First-principles data

[CHGNet 0.3.0 (machine-learned potential)] Cs₄TiSnCl₁₂ in P4/mmm, P = 2 GPa: cell volume per atom = 29 Å³ per atom
[MACE-MPA-0 (machine-learned potential)] Li₂MnF₆ in P3̄1c, +4.5% uniaxial deformation along [0001]: cell volume per atom = 11 Å³ per atom; vs measured: unstrained Li2MnF6 (P-3m1): volume = 10.44 Å³/atom (diffraction)
[DFT (LDA)] Hf2SnSiO8 in I-4m2: cell volume per atom = 12 Å³ per atom
[PW91] ordered CsGeCl₁.₅Br₁.₅ in P4̄m2: cell volume per atom = 34 Å³ per atom
[PBE+D3(BJ)] ordered WS₁.₅Te₀.₅ in Imm2, +1% uniaxial deformation along [100]: cell volume per atom = 19 Å³ per atom
[GFN1-xTB (tight binding)] ordered InP₀.₈Sb₀.₂ in I4̄m2, -2% uniaxial deformation along [100]: cell volume per atom = 28 Å³ per atom
[DFT (r2SCAN)] HfSnS₄ in Cm: cell volume per atom = 26 Å³ per atom
[DFT (r2SCAN)] ordered PbSe₀.₅Te₀.₅ in P3m1: cell volume per atom = 40 Å³ per atom
[r²SCAN+D3(BJ)] ordered In₀.₇₅Al₀.₂₅N in R3m: cell volume per atom = 14 Å³ per atom
[PET-OMat-S (machine-learned potential)] NbMnN in I4₁md, -1% equibiaxial strain in (001): cell volume per atom = 13 Å³ per atom
[LAK] ordered Li₂Zr₀.₅Ti₀.₅SiO₅ in P4mm: cell volume per atom = 11 Å³ per atom
[DFT-PBE] TiNi₂AuZn₂ in P4mm, -0.8% equibiaxial strain in (100): cell volume per atom = 14 Å³ per atom
[PET-MAD-S 1.6+D3(BJ) (machine-learned potential)] Ag2InGaS4 in I-4: cell volume per atom = 23 Å³ per atom
[DFT-PBE] PbCdS2 in R3m, at 4 GPa: cell volume per atom = 28 Å³ per atom
[SCAN] Zr₅Al₂C₃ in R3̄m, -2.4% uniaxial deformation along [0001]: cell volume per atom = 16 Å³ per atom
[DFT-PBEsol] CuPt-ordered In₀.₅Ga₀.₅As in R3m, +2.4% equibiaxial strain in (0001): cell volume per atom = 26 Å³ per atom
[PW91] CuAu-I-type GaSb₀.₅As₀.₅, +0.75% equibiaxial strain in (100): cell volume per atom = 28 Å³ per atom
[PET-OMAD-S (machine-learned potential)] InN: cell volume per atom = 16 Å³ per atom; vs measured: volume = 15.39 Å³/atom (diffraction)
[SevenNet-0 (machine-learned potential)] CaSnS₂ in R3̄m: cell volume per atom = 25 Å³ per atom
[DFT-PBE] Tm₃Mn₄Ge₄ in Immm: cell volume per atom = 18 Å³ per atom
[DFT (r2SCAN)] Si₂CGe in P4̄m2: cell volume per atom = 15 Å³ per atom
[PET-OMat-S (machine-learned potential)] GeSi11 in C2: cell volume per atom = 21 Å³ per atom
[PET-OMat-S (machine-learned potential)] ordered CoGe₀.₂₅Si₀.₇₅ in P2₁, +0.5% uniaxial deformation along [001]: cell volume per atom = 11 Å³ per atom
[optB88-vdW] HfVN₂ in P6̄m2: cell volume per atom = 10 Å³ per atom
[rVV10] SnPb₃Se₃Te in Pm: cell volume per atom = 32 Å³ per atom
[DFT-PBEsol] Na₂MgGeO₄ in C2/m, -1.5% equibiaxial strain in (001): cell volume per atom = 10 Å³ per atom
[DFT-PBE] NiFe in R3̄m, -0.8% equibiaxial strain in (0001): cell volume per atom = 11 Å³ per atom; vs measured: unstrained NiFe (P4/mmm): volume = 11.49 Å³/atom (diffraction)
[DFT (r2SCAN)] NaLiSiH₆ in F4̄3m, +1% uniaxial deformation along [111]: cell volume per atom = 10 Å³ per atom
[DFT (r2SCAN)] SrPbTi₂O₆ in P4/mmm: cell volume per atom = 12 Å³ per atom
[PET-OMat-S (machine-learned potential)] ScZr₂V in Pmm2: cell volume per atom = 21 Å³ per atom
[PBE+D3(BJ)] ZrSSe in R3m: cell volume per atom = 23 Å³ per atom
[SevenNet-l3i5 (machine-learned potential)] ordered Mg₀.₂₅Zn₀.₇₅O in C2/m: cell volume per atom = 10 Å³ per atom